| compound | symmetry | case | measured | functional | remark | result |
|---|---|---|---|---|---|---|
| Ga<sub>6</sub>AlCN<sub>6</sub> | C2 | middle pair | - | HSE06 | doubtful: the run may have ended in a false, metastable or unconverged electronic or spin state | calculated widest gap near the Fermi level 2.490 eV; net spin moment of the cell 0.222 μB; largest spin moment on one atom 0.129 μB |
| chalcopyrite cadmium germanium diarsenide | - | Mn<sub>Cd</sub>, 1 in 8 | undoped CdGeAs2 (I-42d): band gap = 0.53 eV (0 K) | HSE06 | - | calculated widest gap near the Fermi level 0.473 eV; calculated gap between filled and empty levels 0.473 eV; net spin moment of the cell 5 μB; largest spin moment on one atom 4.418 μB |
| germanium(IV) oxide (GeO<sub>2</sub>) | I4/m | - | GeO2 (rutile, P42/mnm): band gap = 4.68 eV (10 K, optical absorption) | r2SCAN50 | - | calculated widest gap near the Fermi level 8.678 eV; calculated gap between filled and empty levels 8.678 eV |
| gallium aluminum antimonide Ga<sub>6</sub>AlSb<sub>7</sub> | Imm2 | In<sub>Ga</sub> (site 2 of 3), 1 in 12 | - | HSE06 | - | calculated widest gap near the Fermi level 0.838 eV; calculated gap between filled and empty levels 0.838 eV |
| tetragonal PbTiO3 | P4mm | - | - | mBJ | - | calculated widest gap near the Fermi level 2.327 eV; calculated gap between filled and empty levels 2.327 eV |
| Li<sub>3</sub>SbNi<sub>2</sub>O<sub>6</sub> | C2/m | Li<sub>i</sub><sup>0</sup>, 36-atom cell | - | TASK | - | calculated widest gap near the Fermi level 1.372 eV; calculated gap between filled and empty levels 0.000 eV |
| BaCaSn2O6 | Pmn21 | neutral Sn vacancy, 40-atom cell | - | HISS | doubtful | calculated widest gap near the Fermi level 1.449 eV |
| YPb2SbO6 | C2/m | Sc substituting for Y, 1 in 4 | - | GW (G0W0 from HSE06) | - | calculated widest gap near the Fermi level 3.603 eV; calculated gap between filled and empty levels 3.603 eV |
| zinc-blende BP | F-43m | Bi substituting for P, 1 in 27 | undoped BP (F-43m): band gap = 2.1 eV | HSE06 | - | calculated widest gap near the Fermi level 1.789 eV; calculated gap between filled and empty levels 1.789 eV |
| Ca3SiO | Imma | C substituting for Si, 1 in 6 | undoped Ca3SiO (Imma): band gap = 0.87 eV (powder, diffuse reflectance) | MS0 | - | calculated widest gap near the Fermi level 0.990 eV; calculated gap between filled and empty levels 0.990 eV |
| β-UNiO<sub>4</sub> | - | - | - | CAM-B3LYP | - | calculated widest gap near the Fermi level 6.022 eV; calculated gap between filled and empty levels 6.022 eV; largest spin moment on one atom 1.711 μB |
| ScInGaN3 | Cc | Ti substituting for Sc, 1 in 6 | - | HSE06 | - | calculated widest gap near the Fermi level 3.060 eV; calculated gap between filled and empty levels 0.000 eV |